DFT results

According to r²SCAN+rVV10, MgRb2Se4Si (I-42m) has an atomic volume of 28.0 Å^3/atom.

According to r2SCAN meta-GGA, molybdic anhydride (I4/m) (no spin) has a ΔHf of -2.01 eV per atom. As measured, MoO3 (Pnma) has a formation enthalpy of -180 kcal/mol.

According to r2SCAN meta-GGA, BaMg2P2 (P-3m1) has a density of 3.28 g cm⁻³ and a cohesive energy of 3.58 eV per atom.

At the r²SCAN+rVV10 level, TaO2I (Cmcm) shows a ΔHf of -2.37 eV per atom.

According to HSE06 hybrid DFT, AgAs2O6 (C2/m) has a magnetic moment per atom of 0.00 μB per atom.

At the r2SCAN meta-GGA level, As2CaPd2 (I4/mmm) shows a shear modulus μ of 30 GPa and a modulus of elasticity of 82 GPa.

At the r2SCAN meta-GGA level, Be5H11Li (P2_1/c) shows a ΔHf of -0.13 eV per atom.

At the r2SCAN meta-GGA level, CdLi2Pb (R-3m) shows a ΔHf of -0.28 eV per atom.

At the HSE06 hybrid DFT level, AsLiSZr (P3m1) shows a calculated smallest direct gap of 1.42 eV and a density of 4.04 g cm⁻³.

At the GGA-PBE level, GeO5Pb3 (P2_1) shows a calculated energy gap of 2.33 eV.

According to r2SCAN meta-GGA, AsCrGeO8V (Imm2) has a ΔHf of -2.01 eV per atom.

At the r²SCAN+rVV10 level, O3Rb3Y (C2/m) shows a magnetic moment per atom of 0.00 μB per atom.

At the GGA-PBE level, Al2Ba (I4_1/amd) shows a calculated energy gap of 0.00 eV.

According to r2SCAN meta-GGA, Fe5Zr (P6/mmm) has a maximum atomic magnetic moment μ_max of 2.65 Bohr magnetons, a saturation magnetic polarisation Js of 1.59 T, a magnitude of the spin polarization at the Fermi level of 30 % and an energy gain of the FM state over the most stable alternative spin configuration of 135 meV per magnetic atom.

At the r²SCAN+rVV10 level, Rb2TlInS4 (C222) shows a density of 4.66 g cm⁻³, an energy relative to competing phases of 27 meV/atom and a cohesive energy of 3.33 eV per atom.

According to r²SCAN+U, NiMn2WO6 (R3) has a maximum atomic magnetic moment μ_max of 4.15 Bohr magnetons, a saturation magnetic polarisation Js of 0.00 T and an energy gain of the FM state over the most stable alternative spin configuration of -28.7 meV per magnetic atom.

At the r2SCAN meta-GGA level, BOs2Ta (Cmcm) shows an atomic volume of 12.8 Å^3/atom.

According to GGA-PBE, HoWN3 (Pnma) (remark: 4f moments left out) has a magnetic moment per atom of 0.00 μB per atom.

According to r²SCAN+rVV10, wurtzite-stannite Cu2MnS4Si has a density of 3.86 g cm⁻³, an energy relative to competing phases of -13 meV/atom and a cohesive energy of 4.32 eV per atom. Measurements on it find a density of 3.7431 g/cm³ (orthorhombic, calculated from X-ray cell).

At the r2SCAN meta-GGA level, MnSi3Th2 (P6/mmm) shows a density of 8.12 g cm⁻³, an energy relative to competing phases of -35 meV/atom, a cohesive energy of 5.54 eV per atom and an electronic density of states at the Fermi level N(EF) of 0.43 per eV per atom.

At the r2SCAN meta-GGA level, Zr4N3 (I4/mmm) shows a density of 6.97 g cm⁻³, a cohesive energy of 6.98 eV per atom and an electronic density of states at the Fermi level N(EF) of 0.477 per eV per atom.

According to r2SCAN meta-GGA, holmium sesquioxide (R-3c) has an atomic volume of 14.2 Å^3/atom. Experiment gives Ho2O3 (Ia-3) a volume of 14.80 Å³/atom (diffraction).

According to GGA-PBE, GeHg2Se4 (I-42m) has a calculated energy gap of 0.73 eV. In the lab, GeHg2Se4 (low-temperature tetragonal, I-4) shows a band gap of 1.17 eV.

According to r²SCAN+rVV10, vanadium phosphorus trisulfide (P-31m) has a ΔHf of -0.79 eV per atom.

According to GGA-PBE, FeTa2 (Fddd) has a bulk modulus B of 214 GPa.

At the GGA-PBE level, SiTe2Zr4 (I4/mcm) shows a density of 6.86 g cm⁻³, an energy relative to competing phases of 27 meV/atom, a cohesive energy of 5.73 eV per atom and an electronic density of states at the Fermi level N(EF) of 0.62 per eV per atom.

According to PET-MAD corrected by r²SCAN+U, by classical dynamics at 300 K, spinel zinc cobaltite (temperature: 1200) has an αL(300 K) from MD with a DFT-corrected MLIP of 7.5 ×10⁻⁶ K⁻¹.

According to r²SCAN+U, hexagonal FeInO3 (P6_3/mmc) has a calculated smallest direct gap of 2.02 eV.

According to r²SCAN linear response, Monte Carlo, KCoFe3O7 (P3) has a Néel temperature from linear-response theory of 1195 K.

According to GGA-PBE, MnRbTe2 (I-4m2) has a maximum atomic magnetic moment μ_max of 3.84 Bohr magnetons, a saturation magnetic polarisation Js of 0.33 T, a magnitude of the spin polarization at the Fermi level of 100 % and an energy gain of the FM state over the most stable alternative spin configuration of 42 meV per magnetic atom.

According to GGA-PBE, TaReB (P-62m) (no spin) has a bulk modulus B of 312 GPa.

According to r2SCAN meta-GGA, CrPV (P-62m) has a bulk modulus B of 202 GPa.